Computed values

Ge₂N₂O [Cmc2₁] by DFT (PBEsol) -> calculated smallest direct gap 2.848 eV
BaGa₂As₂ [P2₁/c], under biaxial strain of +2.4% in the (001) plane by PBE0 -> calculated smallest direct gap 2.527 eV
ordered InP₀.₆As₀.₄ [Cm], ε_[010] = +2.4%, uniaxial by r2SCAN meta-GGA -> calculated smallest direct gap 0.512 eV; vs expt.: InP0.6As0.4 (alloy, F-43m): band gap 0.93 eV (film, 4 K, photoluminescence)
Bi₅Sb₃S₁₂ [Pm], fixed Bi₅Sb₃Se₁₂ cell by PBE0@PBE -> calculated smallest direct gap 2.604 eV
Ca2MgZnN2I2 [Cmm2], on the lattice of Ca2MgCdN2I2 by WC -> calculated smallest direct gap 0.439 eV
BaBiO2Cl [Cmcm], +1% biaxial strain in the (001) plane by HSEsol -> calculated smallest direct gap 4.415 eV; vs expt.: unstrained BaBiO2Cl (Cmcm): band gap 3.71 eV (powder, UV-vis diffuse reflectance)
rhombohedral GaLaO3 [R-3c], +2.4% biaxial strain in the (0001) plane by DFT (PBE) -> calculated smallest direct gap 2.951 eV; vs expt.: unstrained GaLaO3 (orthorhombic perovskite, Pnma): band gap 4.4 eV
MgZnSiO₄ [C2/m] by GLLB-SC -> calculated smallest direct gap 6.023 eV
CaH₄ZnO₄, two-dimensional structure, ε_biax = +0.5% in plane by HSE06@PBE -> calculated smallest direct gap 4.727 eV
ordered In₀.₅Al₀.₅N [P3m1], ε_[0001] = +1%, uniaxial by HSE06@PBE -> calculated smallest direct gap 1.825 eV; vs expt.: In0.5Al0.5N (alloy, wurtzite, P63mc): optical gap 2.56 eV (film, sputtered on sapphire, degenerate n-type 10^20-10^21 cm-3, Burstein-Moss shifted)
zinc-blende SiGe [F-43m] by HSE06 hybrid DFT -> calculated smallest direct gap 2.651 eV
PbCl2-type ThO₂ by r2SCAN meta-GGA -> calculated smallest direct gap 4.021 eV; vs expt.: ThO2 (Fm-3m): optical gap 6.0 eV (approximate value)